When F6Li2Te (space group No. 162) is calculated with r2SCAN meta-GGA (remark: doubtful), the effective mass of electrons is 1.68 m_e.
We ran PET-MAD-S 1.6 (machine-learned potential) on KLaTe2 (space group R-3m) and found that its arithmetic mean of the Voigt and Reuss shear moduli is 15.77 GPa, its Young's modulus E in the Hill approximation is 39.01 GPa, its c11 is 49.80 GPa, its c12 is 13.39 GPa, its c13 is 15.43 GPa and its c33 is 36.16 GPa.
When InN6Sc2Y3 (space group No. 12) is calculated with DD-PBE0, the calculated E_g^dir is 1.442 eV.
We ran DFT (PBEsol) on BaLaSr2 (space group No. 123) and found that its enthalpy of formation is 0.13 eV atom⁻¹.
When Al4CuTa (space group No. 123) is calculated with WC, the density of states N(E) averaged over approximately E_F ± 0.2 eV is 0.520 states/eV per atom.
We ran GW (G0W0@r2SCAN) on Cd2HgTe6Zn3 (space group No. 156) and found that its calculated E_g^dir is 1.213 eV.
When As7Ga5In2 (space group No. 160) is calculated with MACE-MPA-0+D3(BJ) (machine-learned potential), the lowest optical-branch frequency at the BZ center (negative for an imaginary mode) is 26.99 cm-1.
We ran HSE06 hybrid DFT on InKO2 (space group No. 160) and found that its calculated band gap is 3.74 eV.
We ran r2SCAN meta-GGA on tetragonal barium peroxide ([001]–[110] shear strain: +1.2%) (remark: without LO-TO splitting) and found that its maximum zone-center phonon frequency (no LO-TO splitting) is 909 cm-1. As measured, unstrained BaO2 (I4/mmm) has a highest zone-centre phonon of 843 cm⁻¹ (powder, Raman).
We ran DFT (PBEsol) on Na3Se4Ta (space group No. 121) (under an applied pressure of 1.5 GPa) and found that its atomic volume is 29.9 Å^3/atom.
When Ca3AlGa2Si2TaO14 (space group C2) is calculated with PBE0, the bulk modulus B_0 is 109 GPa.
When Pb5Se2Te4Zn (space group No. 156) is calculated with SCAN+rVV10, the atomic volume is 38.5 Å^3/atom.
When ordered Sr0.75Ca0.25O (space group No. 221) (+0.5% uniaxial strain parallel to [001]) is calculated with r2SCAN meta-GGA, the strain energy is 0.068 meV atom⁻¹ and the axial stress under uniaxial loading (tensile positive) is 0.837 GPa.
When Ga4InN4Sb (space group No. 8) is calculated with r2SCAN+SOC (remark: doubtful: it includes the strain energy of another functional's geometry), the enthalpy of formation is -0.18 eV atom⁻¹.
We ran r2SCAN+D3(BJ) on C6N6O3 (space group P63/m) (at 2 GPa) and found that its lowest optical-branch frequency at the BZ center (negative for an imaginary mode) is 80.25 cm-1.
When F3Li3MoO3 (space group No. 146) is calculated with DFT (PBEsol), the atomic volume is 10.2 Å^3/atom.
We ran PET-OMAD-S (machine-learned potential) on Sr5Mg (space group P-6m2) and found that its enthalpy of formation is 0.05 eV atom⁻¹.
We ran vdW-DF3-opt1 on Zr3S4Se2 (space group P31m) and found that its atomic volume is 23.0 Å^3/atom.
We ran DFT (PBEsol) on platinum trifluoride (space group No. 167) and found that its atomic volume is 13.9 Å^3/atom.
We ran HSE06 hybrid DFT on Ca2Se3 (space group No. 109) and found that its calculated band gap is 0.86 eV.
We ran PBEsol0 on lithium peroxide (space group No. 189) (+2% uniaxial strain parallel to [1-100]) and found that its calculated band gap is 4.78 eV. When unstrained LiO (P63/mmc) is measured, the optical gap is 3.0 eV (powder, 295 K, UV/Vis diffuse reflectance).
We ran LAK on P2ScTa (space group No. 166) and found that its enthalpy of formation is -1.07 eV atom⁻¹.
When cesium telluride (space group No. 225) is calculated with r2SCAN meta-GGA, the lowest optical-branch frequency at the BZ center (negative for an imaginary mode) is 52.85 cm-1.
When Ba3SSe2 (space group No. 71) is calculated with DFT (PBEsol), the polycrystalline shear wave velocity is 2.224 km/s and the elastic Debye temperature θ_D is 226.8 K.
When CdSe4TeZn4 (space group No. 44) is calculated with r2SCAN meta-GGA, the atomic volume is 25.0 Å^3/atom.
We ran PBEsol+SOC on PdRh (space group No. 187) (keeping the PtPd lattice) and found that its net magnetization is 0.32 μ_B/atom.
When Mg4S4TeZn (space group No. 82) is calculated with SevenNet-l3i5 (machine-learned potential), the bulk modulus B_0 is 51 GPa.
When gallium tantalate (space group No. 12) is calculated with DD-PBE0, the calculated band gap is 6.55 eV. In experiments on GaTaO4 (P2/c), the band gap is 4.61 eV (powder, diffuse reflectance).
When Ag2CdGeSeTe3 (space group No. 8) is calculated with vdW-DF-C09, the enthalpy of formation is -0.06 eV atom⁻¹.
When ZrVGa (space group P4/nmm) is calculated with revTPSS (remark: doubtful: it includes the strain energy of another functional's geometry), the enthalpy of formation is -0.45 eV atom⁻¹.
We ran DFT (PBEsol) on HfO2 (space group P42/nmc) (+1.5% biaxial strain in the (110) plane) (remark: without LO-TO splitting) and found that its maximum zone-center phonon frequency (no LO-TO splitting) is 657 cm-1. Experiment gives unstrained HfO2 (P21/c) a highest zone-centre phonon of 773 cm⁻¹ (Raman scattering).
When sodium hexafluorotantalate (space group No. 132) is calculated with BLYP (remark: doubtful: it includes the strain energy of another functional's geometry), the enthalpy of formation is -3.27 eV atom⁻¹.